| Compound | Space group | observed | Theory | Remark | Maximum zone-center phonon frequency (no LO-TO splitting) [cm-1] |
|---|---|---|---|---|---|
| xenotime YPO4 | I41/amd | highest zone-centre phonon = 1058 cm⁻¹ (Raman) | PBE+D3 | without LO-TO splitting | 1026 |
| B1 lithium chloride | - | LiCl (Fm-3m): highest zone-centre phonon = 201 cm⁻¹ (film, far-infrared transmission) | vdW-DF3-opt2 | without LO-TO splitting | 204 |
| zinc-blende mercuric telluride | - | HgTe (zinc blende, F-43m): highest zone-centre phonon = 116 cm⁻¹ (film, 1.5 K, resonant Raman scattering) | SCAN | without LO-TO splitting | 89 |
| monoclinic perovskite bismuth manganite | C2/c | highest zone-centre phonon = 637 cm⁻¹ (at 300 K, by Raman spectroscopy, on a single crystal) | vdW-DF3-opt2 | without LO-TO splitting | 523 |
| 3R-copper gallium oxide | - | highest zone-centre phonon = 729 cm⁻¹ (rhombohedral delafossite, Raman spectroscopy) | r2SCAN0 | without LO-TO splitting | 758 |
| B2 cesium chloride | - | CsCl (Pm-3m): highest zone-centre phonon = 101 cm⁻¹ (film, far-infrared transmission) | r2SCAN+D4 | without LO-TO splitting | 98 |
| EuPd2Si2 | I4/mmm | highest zone-centre phonon = 339 cm⁻¹ (tetragonal ThCr2Si2-type, single crystal, 300 K, Raman scattering) | B3LYP | without LO-TO splitting | 323 |
| rock-salt lanthanum monosulfide | Fm-3m | - | revPBE | without LO-TO splitting | 244 |